O₆PbSrTi₂ in Imm2, #44
functional: SevenNet-0 (machine-learned potential)
remark: without LO-TO splitting
highest optical phonon frequency at Γ: 784 1/cm

ε-FeSi in P213, at 8 GPa
functional: DFT (PBE)
remark: without LO-TO splitting
highest optical phonon frequency at Γ: 490 1/cm
experimental value: FeSi (cubic B20, P213) at ambient pressure: highest zone-centre phonon 454 cm⁻¹ (single crystal, 4 K, far-infrared reflectivity)

InSbSe₂Te in R3m, #160, keeping the BiSbSe₂Te lattice
functional: PET-OMAD-S+D3(BJ) (machine-learned potential)
remark: without LO-TO splitting
highest optical phonon frequency at Γ: 186 1/cm

CdZnSSe in R3m, +0.5% biaxial strain in the (0001) plane
functional: DFT (PBEsol)
remark: without LO-TO splitting
highest optical phonon frequency at Γ: 274 1/cm

Se₂Ti, 2D sheet
functional: CHGNet 0.3.0 (machine-learned potential)
remark: without LO-TO splitting
highest optical phonon frequency at Γ: 236 1/cm

B₄CeCo₆Y in P6/mmm, #191
functional: DFT (PBEsol)
remark: without LO-TO splitting
highest optical phonon frequency at Γ: 665 1/cm

double perovskite MgO₆Sr₂W in I4/m, #87, under biaxial strain of -2% in the (001) plane
functional: r2SCAN meta-GGA
remark: without LO-TO splitting
highest optical phonon frequency at Γ: 871 1/cm
experimental value: unstrained MgO6Sr2W (I4/m): highest zone-centre phonon 857 cm⁻¹ (powder, Raman)

Fe₂Ni₅ in R3̄m, #166
functional: EAM (force field)
remark: without LO-TO splitting
highest optical phonon frequency at Γ: 404 1/cm